[MS-PBEl] Ti3O (R32, No. 155), at 8 GPa: near-Fermi-level density of states (DOS, window half-width ≈ 0.4 eV) = 0.649 states/eV per atom
[HSE06] SrN6 (P21/m, No. 11): theoretical minimum direct band gap = 5.191 eV, median energy of optical transitions = 7.119 eV
[GAM] Ga2Al2NAs3 (P-4m2), +0.75% biaxial strain in the (001) plane: absorption edge at α = 10 μm⁻¹ = 1.667 eV, R(589 nm) = 31.32 %, optical constant n at 589 nm = 3.373, imaginary part of the refractive index at 589 nm = 0.723, optical constant n at 193 nm = 1.388, imaginary part of the refractive index at 193 nm = 2.589
[TASK] FeBiTe (P21/c, No. 14): reciprocal of the direction-averaged inverse hole effective mass = 0.743 m_0
[PET-OMAD-S+D3(BJ) (machine-learned potential)] C32H30O8S2 (P-1, No. 2), at 2 GPa: volume = 8.2 Å³ per atom [observed: C32H30O8S2 (P-1) at ambient pressure: volume 9.78 Å³/atom (100 K, diffraction)]
[r2SCAN] SrLa2Te2F4 (I4/mmm, No. 139): effective mass of electrons = 0.48 m_0
[r2SCAN] Al8N2P4SbAs (Fmm2, No. 42): largest As–ligand distance in the first coordination shell = 2.420 Å
[AM05] ZrRuCoIn (F-43m, No. 216) (remark: doubtful: it includes the strain energy of another functional's geometry): formation energy from the elements = -0.34 eV per atom
[PBE0] ScAg2SbS4 (P2/m, No. 10): theoretical minimum direct band gap = 2.333 eV, median energy of optical transitions = 4.921 eV
[PBEsol] BaMn2Ge2 (I4/mmm), -2% biaxial strain in the (001) plane: volume = 20.0 Å³ per atom
[LDA] C14H8Se2 (P21/c, No. 14), at 3 GPa: theoretical minimum direct band gap = 2.141 eV
[r2SCAN] SnHfMoSe6 (P3m1, No. 156): near-Fermi-level density of states (DOS, window half-width ≈ 0.2 eV) = 0.200 states/eV per atom
[HSE06] Fe3Pt (P2/m, No. 10) (remark: doubtful: it includes the strain energy of another functional's geometry): formation energy from the elements = -0.27 eV per atom
[TASK] W2C (P-31m, No. 162): near-Fermi-level density of states (DOS, window half-width ≈ 0.2 eV) = 0.521 states/eV per atom
[r2SCAN] Y5HfN6 (C2/m, No. 12), at 10 GPa: near-Fermi-level density of states (DOS, window half-width ≈ 0.4 eV) = 0.115 states/eV per atom
[LDA] CuSnO3 (R-3, No. 148): volume = 10.9 Å³ per atom
[SevenNet-0 (machine-learned potential)] Sc6IrCo5 (Cmmm), +3% uniaxial strain along [001]: volume = 15.7 Å³ per atom
[vdW-DF-cx] Fe4Pd3Ni (I4/mmm, No. 139), +1.6% biaxial strain in the (001) plane: net magnetization = 1.64 μ_B/atom
[PBEsol] vacancy-ordered double perovskite Cs2PtI6, +1.5% biaxial strain in the (111) plane: strain energy E_s = 1.183 meV per atom, mean biaxial stress (tension positive) = 0.311 GPa
[LDA] ZrSnPtSe6 (P3m1, No. 156), +1% biaxial strain in the (0001) plane: volume = 22.7 Å³ per atom
[MACE-MPA-0 (machine-learned potential)] Hg3PbTe4 (P-43m, No. 215): volume = 40.2 Å³ per atom
[PBEsol] ordered CdS0.25Se0.75 (C2/m, No. 12): formation energy from the elements = -0.48 eV per atom
[PBEsol] Ta6Zr6PdPt3 (R3, No. 146), on the lattice of Ta6Nb6PdPt3: theoretical VBM–CBM gap = 0.00 eV
[PBEsol] ordered W0.75Mo0.25O3 (I4mm, No. 107): formation energy from the elements = -2.15 eV per atom
[HSE06] Y4LuP5 (I4/m), +3% biaxial strain in the (001) plane: near-Fermi-level density of states (DOS, window half-width ≈ 0.2 eV) = 0.036 states/eV per atom
[r2SCAN] La4ZnCd2HgSi4 (C2, No. 5), at 4.5 GPa: near-Fermi-level density of states (DOS, window half-width ≈ 0.4 eV) = 0.545 states/eV per atom
[PBE0] BaLa2MnS5 (I4/mcm), spins alternating (101) planes: theoretical minimum direct band gap = 3.034 eV, largest local magnetic moment (spin contribution) = 4.322 μ_B [observed: BaLa2MnS5 (I4/mcm): ordered moment 4.21 μB (for Mn, 7 K, powder neutron diffraction)]
[HSE06+D3] CClF3 (Cmc21, No. 36), at 3 GPa: theoretical minimum direct band gap = 8.826 eV
[PET-OMAD-S (machine-learned potential)] Ca2Ir4ZnGe3 (P-4m2, No. 115): G_H = 40.09 GPa, Young's modulus E in the Hill approximation = 109.9 GPa, elastic constant C11 = 189.9 GPa, elastic constant C12 = 97.96 GPa, elastic constant C13 = 125.9 GPa, elastic constant C33 = 200.7 GPa
[PBEsol] IrCo5Ni (Cmmm, No. 65), +2% biaxial strain in the (100) plane: volume = 11.1 Å³ per atom
[LDA] Sr2PtCoSi2 (P-4m2, No. 115), +1.6% biaxial strain in the (001) plane: near-Fermi-level density of states (DOS, window half-width ≈ 0.2 eV) = 0.643 states/eV per atom, mean biaxial stress (tension positive) = 1.386 GPa
[PBEsol] Ru2Al2Co (R3m): theoretical VBM–CBM gap = 0.00 eV